According to r2SCAN+rVV10, RbLi2BrCl2 (#71) has an effective mass of electrons of 0.41 m0.
According to PET-OMat-S+D3(BJ) (machine-learned potential), wurtzite MgTe has a V/N of 33 Å³/atom. As measured, MgTe (P63mc) has a volume of 32.42 Å³/atom (diffraction).
At the rev-vdW-DF2 level, Bi5SbS4Te5 (#156) (+2% biaxial strain parallel to (0001)) shows a V/N of 31 Å³/atom.
At the SevenNet-l3i5 (machine-learned potential) level, IrCo5Al6 (Cmmm) shows a VRH shear modulus G of 81.47 GPa, a Hill Young's modulus EH of 215.4 GPa, a Voigt-Reuss-Hill Poisson ratio ν_VRH of 0.322, a longitudinal sound velocity vl (polycrystalline) of 6.448 km/s, a transverse acoustic velocity vT in polycrystalline form of 3.302 km/s and a Debye temperature derived from elastic moduli of 480.8 K.
According to WC, LuAgSi (#189) (strained +3.38% in shear between [1-100] and [11-20]) has a calculated band gap Eg of 0.0 eV.
At the PBEsol+DMFT level, ZrFeCoSi (#93) shows a max. long-lived d moment (PM state) of 0.306 μ_B, a max. instantaneous d moment of 1.706 μ_B and an effective mass enhancement of 1.388.
According to HSE06, Sc5P4S (I4/mmm) has an E_form of -1.8 eV per atom.
At the r²SCAN level, Mg3CuO4 (Cmmm) shows a V/N of 9 Å³/atom.
At the rev-vdW-DF2 level, VOBr3 (#39) (remark: doubtful) shows a mass per unit volume of 3.291 g cm⁻³.
According to PBEsol, HfVSi (P4/nmm) has a V/N of 16 Å³/atom.
At the PBEsol level, ordered Mg0.25Cd0.75Te (#121) (+1.5% biaxial strain parallel to (110)) shows an effective mass of electrons of 0.09 m0.
At the WC level, RuCuAl4 (#12) shows an electronic DOS in a window of about ±0.2 eV centered on the Fermi energy of 0.222 states/eV per atom.
According to mBEEF, CuZrP2 (#129) (3 GPa) has a V/N of 15 Å³/atom.
According to SOGGA11, chalcopyrite AgGaS2 (I-42d) has a V/N of 22 Å³/atom. In the lab, it shows a volume of 21.30 Å³/atom (diffraction).
According to r2SCAN+D3(BJ), PdV2Se6 (#12) has a mass per unit volume of 6.340 g cm⁻³, a mean nearest-neighbor separation of 2.470 Å, a unit-cell edge length a of 12.96 Å, a lattice parameter b of 3.415 Å, a c lattice constant of 8.310 Å and an angle between the a and c axes of the conventional cell of 103.6 deg.
At the MACE-MPA-0 (machine-learned potential) level, delta-Pd2Al3 (strained +1.12% in shear between [0001] and [11-20]) shows a total energy per atom referenced to zero strain of 0.377 meV atom⁻¹ and a tangential stress of 0.667 GPa.